Computed values

We ran r2SCAN on ErIrO4 (P21/c) and found that its volume is 12 Å³ per atom.

When full-Heusler Fe2TaAl (Fm-3m) is calculated with r2SCAN, the volume is 13 Å³ per atom.

When LaPd2Ge3 (I4/mmm) is calculated with revTPSS, the volume is 19 Å³ per atom.

We ran r2SCAN+rVV10 on MoTeSe (Pnma) and found that its volume is 24 Å³ per atom.

We ran r2SCAN+rVV10 on Ti3GeO8 (C222) and found that its volume is 11 Å³ per atom.

We ran r2SCAN on CuGa5S8 (copper gallium sulfide) (F-43m) and found that its volume is 18 Å³ per atom.

As measured, BaCa(CO3)2 (P21/m) has a volume of 13.32 Å³/atom (diffraction). We ran r2SCAN+rVV10 on barytocalcite barium calcium carbonate and found that its volume is 13 Å³ per atom.

When Fe2CoB2 (iron cobalt boride) (Cmmm) is calculated with r2SCAN, the volume is 9 Å³ per atom.